Computed values

rhombohedral graphite (carbon), under biaxial strain of +2% in the (0001) plane | rev-vdW-DF2 | V/N 9.1 A^3/atom [measured: unstrained C (R-3m): volume = 8.74 Å³/atom (diffraction)]
ordered GeS0.5Se0.5 (space group C2/m, monoclinic) | PW91 | V/N 21.9 A^3/atom
ordered Mg1.5Zn1.5As2 (space group P-42m, tetragonal) | DFT-r2SCAN | V/N 21.6 A^3/atom
ordered Ta0.5Nb0.5W (space group F-43m, cubic), at p = 3 GPa | DFT-PBEsol | V/N 16.3 A^3/atom
fluorite-type platinum dialuminide | DFT-PBE | V/N 17.5 A^3/atom [measured: volume = 17.20 Å³/atom (diffraction)]
Pr2CoTiO6 (space group Fm-3m) | PET-OMat-S (machine-learned potential) | V/N 12.0 A^3/atom
alumina (space group R-3, rhombohedral), +2% uniaxial deformation along [0001] | DFT-PBEsol | V/N 9.1 A^3/atom [measured: unstrained Al2O3 (R-3c): volume = 8.47 Å³/atom (300 K, diffraction)]
magnesite (magnesium carbonate) (space group R-3c, rhombohedral), +2.4% uniaxial deformation along [11-20] | PBE+D3 | V/N 9.8 A^3/atom [measured: unstrained MgCO3 (R-3c): volume = 9.31 Å³/atom (297 K, diffraction)]
TaWC2 (space group Imm2, orthorhombic) | DFT-PBEsol | V/N 10.8 A^3/atom
Zr4ZnGeC2 (space group P-6m2, hexagonal), +1.2% uniaxial deformation along [11-20] | SevenNet-0 (machine-learned potential) | V/N 17.2 A^3/atom
FePtNi (space group P3m1, trigonal), under biaxial strain of +1.6% in the (11-20) plane | DFT-PBEsol | V/N 12.8 A^3/atom
diniobium carbide (space group P-3m1, trigonal), -0.75% uniaxial deformation along [11-20] | DFT-PBE | V/N 14.1 A^3/atom
NiAgCu2 (space group P4mm, tetragonal) | SevenNet-0 (machine-learned potential) | V/N 13.1 A^3/atom
PbSbO3 (space group Pm-3m, cubic) | DFT-PBEsol | V/N 14.5 A^3/atom
CuZnSe2 (space group R3m) | DFT-r2SCAN | V/N 21.4 A^3/atom
La3YAl4O12 (space group Im-3m, cubic) | DFT-PBEsol | V/N 10.5 A^3/atom
Fe2OSe (space group R-3m, rhombohedral) | DFT-PBEsol (remark: not the ground state) | V/N 12.3 A^3/atom
Na2Ba2H3F3 (space group P-4m2, tetragonal) | DFT-PBEsol | V/N 14.8 A^3/atom
ZnGeO3 (space group C2/m) | DFT-PBE | V/N 11.0 A^3/atom
ordered Hg0.5Zn0.5S0.5Se0.5 (space group R3m, rhombohedral), -2.4% uniaxial deformation along [0001] | Stillinger-Weber (force field) | V/N 23.6 A^3/atom
SnZrS2 (space group R-3m, rhombohedral), at p = 1 GPa | MACE-MPA-0 (machine-learned potential) | V/N 22.1 A^3/atom
MnFePtNi (space group P4mm), +3% biaxial strain in the (100) plane | DFT (LDA) | V/N 12.4 A^3/atom
LaGa2 (space group P6/mmm, hexagonal) | MACE-MPA-0 (machine-learned potential) | V/N 24.2 A^3/atom [measured: volume = 23.71 Å³/atom (diffraction)]
platinum ditelluride (space group P-3m1, trigonal) | DFT (LDA) | V/N 23.5 A^3/atom [measured: volume = 24.43 Å³/atom (diffraction)]